DFT results

Crystal & Symmetry & System & Theory & Remark & V/N [A^3/atom] & experiment \\
\hline
clinopyroxene MgGeO3 & C2/c & at 1.5 GPa & PBEsol+D3(BJ) & - & 11 & MgGeO3 (C2/c) at ambient pressure: volume 10.88 Å³/atom (293 K, diffraction) \\
LiKTe & #129 & +3% equibiaxial strain in (001) & PET-OMAD-S (machine-learned potential) & - & 30 & unstrained LiKTe (P4/nmm): volume 30.12 Å³/atom (diffraction) \\
marcasite-type FeSe2 & Pnnm & - & PBE & doubtful & 17 & volume 16.61 Å³/atom (diffraction) \\
NbCl$_{2}$Br$_{2}$ & #8 & at 1.5 GPa & PBE+D3(BJ) & - & 25 & - \\
MoVC & #156 & - & rev-vdW-DF2 & - & 12 & - \\
HfSiO$_{4}$ & #216 & - & PBE+rVV10L & - & 23 & HfSiO4 (I41/amd): volume 10.73 Å³/atom (diffraction) \\
ordered Ge$_{0.125}$Si$_{0.875}$ & #160 & -2.25% equibiaxial strain in (0001) & GFN1-xTB (tight binding) & - & 22 & - \\
ZrHf$_{3}$CN$_{3}$ & #25 & -3% equibiaxial strain in (001) & PBE & - & 12 & - \\
W3Mo5N8 & Cm & +1% uniaxial strain along [001] & PET-OMat-S (machine-learned potential) & - & 10 & - \\
Ag2In & Cm & - & MACE-MPA-0 (machine-learned potential) & - & 20 & - \\
GeSi$_{5}$ & #8 & +2.4% equibiaxial strain in (001) & r²SCAN & - & 23 & - \\
B2 ZnTm & - & - & LDA & - & 20 & volume 21.70 Å³/atom (diffraction) \\
Cd$_{5}$S$_{3}$SeTe & #160 & - & PBEsol & - & 27 & - \\
K4PtNiH4 & P4/mmm & -1% uniaxial strain along [110] & MACE-MPA-0+D3(BJ) (machine-learned potential) & - & 19 & - \\
Cu6Ir3Pt & P-6m2 & at 8 GPa & SevenNet-0 (machine-learned potential) & - & 13 & - \\
CaPbHf2O6 & P4/mmm & - & PBEsol & - & 14 & - \\
Ga$_{3}$AlN$_{2}$Sb$_{2}$ & #8 & - & PBEsol & - & 18 & - \\
rock-salt BaTe & #225 & - & PBE & - & 45 & volume 42.62 Å³/atom (diffraction) \\
MoNbCSi & #160 & -3.6% equibiaxial strain in (11$\bar{2}$0) & PET-MAD-S 1.6 (machine-learned potential) & - & 13 & - \\
VSiC2 & P3m1 & - & LAK & - & 11 & - \\
Au4O3S3 & C2 & +3% biaxial strain in the (001) plane & PET-OMAD-S (machine-learned potential) & - & 17 & - \\
ordered In$_{0.5}$Al$_{0.5}$N & #156 & - & PBEsol & - & 13 & - \\
zinc-blende GaN & F-43m & at 6 GPa & Tersoff (force field) & - & 11 & GaN (P63mc) at ambient pressure: volume 11.52 Å³/atom (diffraction) \\
CeBaO$_{2}$F$_{2}$ & #160 & +0.5% equibiaxial strain in (10$\bar{1}$0) & PET-OMat-S (machine-learned potential) & - & 17 & - \\
FeGaO$_{3}$ & #221 & - & PBE+U & doubtful & 11 & - \\
LaCuOS & P4/nmm & - & PBE & - & 17 & volume 17.00 Å³/atom (diffraction) \\
L12 Ni$_{3}$Ge & - & - & AM05 & - & 11 & - \\
Zr$_{3}$HfC$_{2}$N$_{2}$ & #8 & - & PET-OMAD-S (machine-learned potential) & - & 12 & - \\
Sn$_{2}$SiGe$_{3}$ & #8 & - & PET-OMAD-S (machine-learned potential) & - & 26 & - \\
rock-salt GeS & - & - & r²SCAN & - & 20 & GeS (Pnma): volume 20.48 Å³/atom (diffraction) \\
wurtzite BAs & P63mc & -2.4% biaxial strain in the (0001) plane & PBE & - & 13 & unstrained BAs (F-43m): volume 13.63 Å³/atom (diffraction) \\
CoPd & R-3m & - & AM05 & - & 13 & - \\